Calculations on spinel MnIn2O4 (biaxially strained by +1.5% in the (001) plane) with r2SCAN (remark: without LO-TO splitting) yield a highest phonon wavenumber at q = 0 (without LO–TO splitting) of 572 cm-1.
With PET-OMat-S (machine-learned potential), we obtain for W2MoSi6 (C222, orthorhombic) (biaxially strained by -1.2% in the (100) plane) (remark: without LO-TO splitting) a highest phonon wavenumber at q = 0 (without LO–TO splitting) of 430 cm-1.
With PBEsol, we obtain for ScAl2Sb3 (P-6m2, hexagonal) (remark: without LO-TO splitting) a highest phonon wavenumber at q = 0 (without LO–TO splitting) of 286 cm-1.
Calculations on Pb2TiZrO6 (Amm2, orthorhombic) with MACE-MPA-0 (machine-learned potential) (remark: doubtful: it relaxed to a cell whose proportions differ from the given one's by over 8%; without LO-TO splitting) yield a highest phonon wavenumber at q = 0 (without LO–TO splitting) of 786 cm-1.
With PBE, we obtain for CdSnSeTe (P3m1, trigonal) (remark: without LO-TO splitting) a highest phonon wavenumber at q = 0 (without LO–TO splitting) of 145 cm-1.
Calculations on B2 cobalt monosilicide with MACE-MPA-0 (machine-learned potential) (remark: without LO-TO splitting) yield a highest phonon wavenumber at q = 0 (without LO–TO splitting) of 296 cm-1. Measurements on CoSi (B20 cubic, P213) find a highest zone-centre phonon of 423.4 cm⁻¹ (single crystal, 40 K, inelastic neutron scattering).
Calculations on tin (Sn) (Cmcm, orthorhombic) with PBEsol (remark: without LO-TO splitting) yield a highest phonon wavenumber at q = 0 (without LO–TO splitting) of 201 cm-1. Experimentally, Sn (beta-Sn, body-centred tetragonal, I41/amd) has a highest zone-centre phonon of 125.1 cm⁻¹ (300 K, Raman scattering).
With PET-OMat-S (machine-learned potential), we obtain for GaAlBi2 (P3m1, trigonal) (lattice parameters set to GaAlSb2 values) (remark: without LO-TO splitting) a highest phonon wavenumber at q = 0 (without LO–TO splitting) of 309 cm-1.
Calculations on Sc4InN5 (R-3m, rhombohedral) with PET-MAD-S 1.6 (machine-learned potential) (remark: without LO-TO splitting) yield a highest phonon wavenumber at q = 0 (without LO–TO splitting) of 668 cm-1.
With r2SCAN, we obtain for iron arsenide (FeAs) (F-43m, cubic) (remark: without LO-TO splitting) a highest phonon wavenumber at q = 0 (without LO–TO splitting) of 337 cm-1.
Calculations on CdZnO2 (P3m1, trigonal) (biaxially strained by +2.4% in the (0001) plane) with PET-OMAD-S (machine-learned potential) (remark: without LO-TO splitting) yield a highest phonon wavenumber at q = 0 (without LO–TO splitting) of 503 cm-1.
With PET-MAD-S 1.6 (machine-learned potential), we obtain for InGa2YN4 (P3m1, trigonal) (remark: without LO-TO splitting) a highest phonon wavenumber at q = 0 (without LO–TO splitting) of 681 cm-1.
Calculations on Ge2SSeTe2 (C2/m) with SevenNet-0 (machine-learned potential) (remark: doubtful: it relaxed to a cell whose proportions differ from the given one's by over 8%; without LO-TO splitting) yield a highest phonon wavenumber at q = 0 (without LO–TO splitting) of 243 cm-1.
With PBE, we obtain for Ba2SeS (P4/mmm, tetragonal) (biaxially strained by +3.6% in the (001) plane) (remark: without LO-TO splitting) a highest phonon wavenumber at q = 0 (without LO–TO splitting) of 151 cm-1.
Calculations on zinc-blende cadmium telluride (F-43m, cubic) with PBEsol (remark: without LO-TO splitting) yield a highest phonon wavenumber at q = 0 (without LO–TO splitting) of 142 cm-1. Experiment gives it a highest zone-centre phonon of 141 cm⁻¹ (Raman scattering).
Calculations on LiAg2Cd (Fm-3m, cubic) with PET-OMAD-S (machine-learned potential) (remark: without LO-TO splitting) yield a highest phonon wavenumber at q = 0 (without LO–TO splitting) of 312 cm-1.
Calculations on lutetium tantalate (LuTaO4) (P21, monoclinic) with PBEsol (remark: without LO-TO splitting) yield a highest phonon wavenumber at q = 0 (without LO–TO splitting) of 788 cm-1.
With PET-OMAD-S (machine-learned potential), we obtain for Ti3CN2 (P-3m1, trigonal) (remark: without LO-TO splitting) a highest phonon wavenumber at q = 0 (without LO–TO splitting) of 678 cm-1.
With MACE-MPA-0+D3(BJ) (machine-learned potential), we obtain for KRbAu2O4 (Amm2, orthorhombic) (remark: doubtful: it relaxed to a cell whose proportions differ from the given one's by over 8%; without LO-TO splitting) a highest phonon wavenumber at q = 0 (without LO–TO splitting) of 566 cm-1.
Calculations on ScYN2 (P4/mmm, tetragonal) with LDA (remark: without LO-TO splitting) yield a highest phonon wavenumber at q = 0 (without LO–TO splitting) of 538 cm-1.
With MACE-MPA-0 (machine-learned potential), we obtain for CaPbRu2O6 (Imm2, orthorhombic) (remark: without LO-TO splitting) a highest phonon wavenumber at q = 0 (without LO–TO splitting) of 532 cm-1.
Calculations on CoCl3 (P3212) with rVV10 (remark: without LO-TO splitting) yield a highest phonon wavenumber at q = 0 (without LO–TO splitting) of 348 cm-1.
Calculations on ScAsO4 (I-4) with SevenNet-l3i5 (machine-learned potential) (remark: without LO-TO splitting) yield a highest phonon wavenumber at q = 0 (without LO–TO splitting) of 944 cm-1.
With r2SCAN, we obtain for a two-dimensional crystal of WSeTe (ε_biax = +1.5% in plane) (remark: without LO-TO splitting) a highest phonon wavenumber at q = 0 (without LO–TO splitting) of 277 cm-1.
Calculations on zirconium nitride (ZrN) (P63/mmc, hexagonal) with PW91 (remark: without LO-TO splitting) yield a highest phonon wavenumber at q = 0 (without LO–TO splitting) of 623 cm-1.
Calculations on zinc-blende gallium bismuthide with LDA (remark: without LO-TO splitting) yield a highest phonon wavenumber at q = 0 (without LO–TO splitting) of 185 cm-1.
Calculations on bismuth oxyselenide (Bi2O2Se) (I4/mmm, tetragonal) (-2.4% [001] uniaxial strain, lateral dimensions fixed) with PBE+D3(BJ) (remark: without LO-TO splitting) yield a highest phonon wavenumber at q = 0 (without LO–TO splitting) of 440 cm-1.
Calculations on BaCa (Pm-3m, cubic) with SevenNet-0 (machine-learned potential) (remark: without LO-TO splitting) yield a highest phonon wavenumber at q = 0 (without LO–TO splitting) of 95 cm-1.
Calculations on GaAl3O6 (R3, rhombohedral) with MACE-MPA-0 (machine-learned potential) (remark: without LO-TO splitting) yield a highest phonon wavenumber at q = 0 (without LO–TO splitting) of 708 cm-1.
With LDA, we obtain for Zn2SeTe (P3m1, trigonal) (biaxially strained by -0.75% in the (11-20) plane) (remark: without LO-TO splitting) a highest phonon wavenumber at q = 0 (without LO–TO splitting) of 228 cm-1.
With SevenNet-0 (machine-learned potential), we obtain for LuTbMn4 (F-43m, cubic) (remark: without LO-TO splitting) a highest phonon wavenumber at q = 0 (without LO–TO splitting) of 231 cm-1.
With rev-vdW-DF2, we obtain for B2NP (P-6m2) (remark: without LO-TO splitting) a highest phonon wavenumber at q = 0 (without LO–TO splitting) of 1334 cm-1.